Q: What does GGA-PBEsol give for barium metatitanate (#38) (biaxial ε∥ = +3%, (001) plane)?
A: The mean in-plane stress, positive in tension is 9.088 GPa.

Q: What does r2SCAN+rVV10 give for Pt2GeSi (Pmn21)?
A: The density of states within about 0.2 eV of the Fermi level is 0.233 states/eV per atom.

Task: estimate the rVV10 result for a 2D slab of In2Bi2As3Br3 (remark: doubtful).
Answer: electron affinity 5.2 eV

Task: estimate the r²SCAN result for PbRu2ZrO6 (P4/mmm).
Answer: spin polarisation near the Fermi level -80.47 % and largest spin moment on one atom 0.622 μB

Task: estimate the PET-MAD-S 1.6 (machine-learned potential) result for Na4PNF2 (P3m1).
Answer: volume 16 Å³ per atom

Q: What does GGA-PBEsol give for TaBiBa2O6 (#148) (+1.6% biaxial strain in (0001), no Poisson relaxation) (remark: without LO-TO splitting)?
A: The highest zone-center phonon is 731 cm⁻¹.

Q: What does PET-MAD-S 1.6 (machine-learned potential) give for lanthanum aluminium oxide (#140) (uniaxial [001] strain of +2%)?
A: The energy relative to the unstrained cell is 3.129 meV/atom and the uniaxial stress, positive in tension is 4.562 GPa.

Q: What does r2SCAN+rVV10 give for osbornite (titanium(III) nitride)?
A: The volume is 9 Å³ per atom.
When TiN (Fm-3m) is measured, the volume is 9.49 Å³/atom (diffraction).

Q: What does PET-OMAD-S (machine-learned potential) give for Ti2BiLiO6 (#146) (biaxial ε∥ = -1.5%, (0001) plane)?
A: The volume is 11 Å³ per atom.

Task: estimate the r²SCAN result for W3MoS6Se2 (#8) (uniaxial [001] strain of +0.8%) (remark: doubtful).
Answer: electron effective mass 0.52 electron masses

Task: estimate the GGA-PBEsol result for B2 NiMn (Pm-3m).
Answer: magnetic moment 2.2 μB per atom

Q: What does mBJ give for SnPbSr2O6 (#225) (using the Sr2TiSnO6 cell parameters) (remark: doubtful)?
A: The hole mass (harmonic mean over directions) is 0.589 m_e.